According to DFT (PBE), SiO2 (space group P6222) has a ΔE (vs. P6322 phase) of 7.80 meV atom⁻¹.
At the DFT (PBE) level, La2S2Te (space group P-3m1) shows a volume of 30.5 Å³ per atom.
At the GW (G0W0@LDA) level, GeZrO4 (space group Cmmm, orthorhombic) (uniaxially strained by +2% along [010], zero transverse strain) shows a calculated minimum direct band gap of 3.088 eV.
At the PET-OMat-S+D3(BJ) (machine-learned potential) level, InGa3Se3S (space group P3m1) shows a volume of 25.0 Å³ per atom.
According to DFT (PBEsol), CaTi2Ga2 (space group P4/nmm, tetragonal) (at the lattice parameters of CaTi2Pb2) has a largest local spin magnetic moment μ_spin of 0.926 μ_B.
According to PET-OMat-S (machine-learned potential), ordered Sn0.2Si0.8C (space group I-4m2, tetragonal) has a lowest zone-center optical phonon frequency (negative if imaginary) of 137.7 cm^-1.
According to MACE-MPA-0 (machine-learned potential), cubic SrF2 has a modulus of rigidity (Hill average) of 33.86 GPa, a VRH Young's modulus of 86.37 GPa, an elastic tensor component C11 of 118.7 GPa, an elastic tensor component C12 of 36.70 GPa and an elastic tensor component C44 of 29.80 GPa. When it is measured, the shear modulus is 34.6 GPa (fluorite, 300 K, Hill average of single-crystal constants, ultrasonic pulse), the Young's modulus is 85 GPa (single crystal), the C11 is 124 GPa (single crystal), the C12 is 45 GPa (cubic, single crystal, 298 K) and the C44 is 29.93 GPa (300 K, ultrasonic pulse-echo).
At the DFT (PBEsol) level, MnCoAl2 (space group P4/mmm, tetragonal) ((110) plane strained biaxially by +2.4%, remaining dimensions unchanged) shows a net magnetization of 0.39 μB per atom.
At the r2SCANh level, In4AsN3 (space group P-43m, cubic) (+0.75% [111] uniaxial strain) (remark: doubtful: the k-mesh, or the interpolation on it, may be too coarse) shows a calculated E_gap of 0.24 eV.
According to PET-MAD-S 1.6 (machine-learned potential), ordered W0.5Mo0.5O3 (space group P2_1, monoclinic) (-0.75% [010] uniaxial strain) has an elastic strain energy of 0.846 meV atom⁻¹ and a uniaxial stress (tension positive) of -0.648 GPa.
According to r2SCAN+rVV10, ScAg (space group Pm-3m) (on the lattice of LaAg) has a calculated E_gap of 0.00 eV.
At the DFT (PBEsol) level, Sn2Ge5S7 (space group C2/m, monoclinic) shows a volume of 20.4 Å³ per atom.
According to HSE06 hybrid DFT, ordered GaP0.5As0.5 (space group P-4m2, tetragonal) has a calculated E_gap of 1.72 eV. Measurements on GaP0.5As0.5 (alloy, F-43m) find a band gap of 2.0 eV (300 K).
According to LDA (VWN), CoPtAl2 (space group P4/mmm) has a net magnetization of 0.14 μB per atom.
According to PW91, HfTaVSi6 (space group P2, monoclinic) has a D(E) averaged from about 0.2 eV below to about 0.2 eV above EF of 0.267 states/eV per atom.
At the PET-OMat-S (machine-learned potential) level, Ti2ZnSn (space group Pmmm) shows a volume of 17.5 Å³ per atom.